Calculated properties

Crystal, Space group, System, Method, Remark, Net magnetic moment [μB per atom], experimental value
As3Ir4Lu2Mn, P-4m2, -, MGGAC, not the ground state, 0.34, -
Au2CoInPd, P3m1, -1% [0001] uniaxial strain, DFT-PBEsol, -, 0.00, -
Ni6ZnGe, P-6m2, on the lattice of Ni6ZnSn, v2-sregTM, -, 0.21, -
Fe5GaSn2, P4/mmm, -, DFT-r2SCAN, -, 1.56, -
Au6CuV, P4/mmm, -, DFT-PBEsol, -, 0.00, -
Co2Ta, Fd-3m, -4.5% [111] uniaxial strain, optB88-vdW, -, 0.08, -
Mn2NbZr, I41/amd, FM state, DFT-r2SCAN, -, 0.11, -
Cr3Fe2Pt, P3m1, -, DFT-r2SCAN, doubtful, 1.40, -
FeB-type MnB, Pnma, +1.5% biaxial strain in the (010) plane, DFT-r2SCAN, -, 1.07, "unstrained MnB (Pnma): saturation moment per atom 0.9153 μB (polycrystal, 96.2% dense, 5 K, SQUID magnetometry)"
Ti4CoCu, P4/mmm, -, AM05, -, 0.03, -
LaMn2In2B, P4/mmm, -, DFT (LDA), -, 0.71, -
Ru4FeAl3, P4/mmm, -2.25% uniaxial strain along [001], DFT-PBEsol, -, 0.00, -
MnS6Y2Zr, R3, -1.6% isotropic strain within the (10-10) plane, DFT-HSE06, -, 0.50, -
Cu5FeV2, P-4m2, -, PBEsol+SOC, -, 0.09, -
La2LiO6Ru, C2/m, -3.6% isotropic strain within the (001) plane, DFT-r2SCAN, -, 0.30, -
Eu2HgSeTe2, I4/mmm, -, DFT-HSE06, doubtful: it relaxed to a cell whose proportions differ from the given one's by over 8%, 2.33, -
rhenium hexachloride, P-31m, -1% isotropic strain within the (0001) plane, DFT (LDA), -, 0.00, -
CoCu3Sc4, P4/mmm, -, vdW-DF2, -, 0.05, -
UO2Br, Cmcm, +2.4% uniaxial strain along [100], r²SCAN+D3(BJ), -, 0.25, -
RbFeCl3, Pm-3m, +0.75% uniaxial strain along [001], DFT-PBEsol, -, 0.00, -
CuNdNi4, Cmmm, -, DFT-PBEsol, -, 0.41, -
CFe2NiZn, P4/mmm, in the unit cell of Fe2NiZnN, DFT-r2SCAN, -, 0.97, -
LiS2Tb, R-3m, -, DFT-HSE06, -, 1.50, -
rutile molybdenum dioxide, -, -, HSE12, "doubtful: the cells may differ in a second way, such as a distortion that only some of them made, so their differences needn't come from the stated change", 0.67, -